DFT results

Q: What does HSE give for K2Se5 (P212121)?
A: The calculated VBM–CBM gap is 1.59 eV.

Q: What does r²SCAN give for monoclinic ordered Cs0.5Rb0.5RuO4 (C2/m, no. 12)?
A: The calculated VBM–CBM gap is 0.17 eV.

Task: estimate the r²SCAN result for tetragonal Ga5MnHf (P4/mmm, no. 123).
Answer: calculated VBM–CBM gap 0.00 eV

Q: What does HSE give for WSe2 (P-6m2)?
A: The calculated VBM–CBM gap is 1.60 eV.
Measurements on WSe2 (2H, P63/mmc) find a band gap of 1.3 eV (time-resolved ARPES).

Task: estimate the HSE result for Ca2Pd3PtAs4 (P-4m2).
Answer: calculated VBM–CBM gap 0.00 eV

Q: What does HSE give for RaLa2Br8 (C2/m)?
A: The calculated VBM–CBM gap is 4.55 eV.

Q: What does HSE give for Li2Si2O5 (Ccc2)?
A: The calculated VBM–CBM gap is 7.13 eV.

Task: estimate the GW (G0W0 from r²SCAN) result for orthorhombic Li4GeO4 (Cmcm, no. 63).
Answer: calculated VBM–CBM gap 7.69 eV

Task: estimate the HSE result for monoclinic RhMgCa2O6 (C2/m, no. 12).
Answer: calculated VBM–CBM gap 1.30 eV

Task: estimate the r²SCAN+rVV10 result for triclinic Sc2Se5O13 (P-1, no. 2).
Answer: calculated VBM–CBM gap 3.55 eV

Task: estimate the GW (G0W0 from r²SCAN) result for stannite-type SnFeAg2S4.
Answer: calculated VBM–CBM gap 0.64 eV

Q: What does HSE give for MgTaNbO6 (P-31c)?
A: The calculated VBM–CBM gap is 4.80 eV.

Q: What does r²SCAN give for ScMgRh4Ga2 (P4/mmm)?
A: The calculated VBM–CBM gap is 0.00 eV.

Task: estimate the r²SCAN result for cubic Mn4ZrMg (F-43m, no. 216).
Answer: calculated VBM–CBM gap 0.00 eV

Q: What does HSE give for hexagonal Ca4OCl6 (P63mc, no. 186)?
A: The calculated VBM–CBM gap is 6.78 eV.

Task: estimate the r²SCAN result for Ag3Au6In (P21/m).
Answer: calculated VBM–CBM gap 0.00 eV

Task: estimate the HSE result for Y4N2S (C2/m).
Answer: calculated VBM–CBM gap 0.00 eV

Task: estimate the HSE result for triclinic InSe3 (P1, no. 1).
Answer: calculated VBM–CBM gap 1.40 eV

Q: What does HSE give for monoclinic VPu2Na3Se6 (C2/m, no. 12)?
A: The calculated VBM–CBM gap is 0.80 eV.

Q: What does r²SCAN give for tetragonal MnCu4S5 (I-4, no. 82)?
A: The calculated VBM–CBM gap is 0.00 eV.

Q: What does HSE give for PON3H6 (P21/c)?
A: The calculated VBM–CBM gap is 6.53 eV.

Q: What does HSE give for grandidierite (MgAl3SiO9B)?
A: The calculated VBM–CBM gap is 6.75 eV.

Q: What does r²SCAN+rVV10 give for trigonal Zn2Au2Sr3Sb4 (P-3m1, no. 164)?
A: The calculated VBM–CBM gap is 0.00 eV.

Q: What does HSE give for triclinic C7H4O2ClF (P-1, no. 2)?
A: The calculated VBM–CBM gap is 4.30 eV.

Task: estimate the HSE result for monoclinic PbCaNa2Cl8 (P2/m, no. 10).
Answer: calculated VBM–CBM gap 1.80 eV

Q: What does GW (G0W0 from r²SCAN) give for monoclinic InVO8Se2 (Pm, no. 6)?
A: The calculated VBM–CBM gap is 3.75 eV.

Task: estimate the HSE result for monoclinic Yb6BaSi7O24 (P21/m, no. 11).
Answer: calculated VBM–CBM gap 4.83 eV

Task: estimate the r²SCAN result for monoclinic Pt2Rh8Mn (C2/m, no. 12).
Answer: calculated VBM–CBM gap 0.00 eV

Q: What does HSE give for trigonal SnMg2Rb3Br9 (P-3m1, no. 164)?
A: The calculated VBM–CBM gap is 3.09 eV.

Task: estimate the r²SCAN+U result for Li4NiWO6 (C2).
Answer: calculated VBM–CBM gap 3.08 eV

Task: estimate the HSE result for triclinic BaCu2P2O8 (P-1, no. 2).
Answer: calculated VBM–CBM gap 3.97 eV

Task: estimate the HSE result for Ni2HfGeO6 (R3).
Answer: calculated VBM–CBM gap 5.06 eV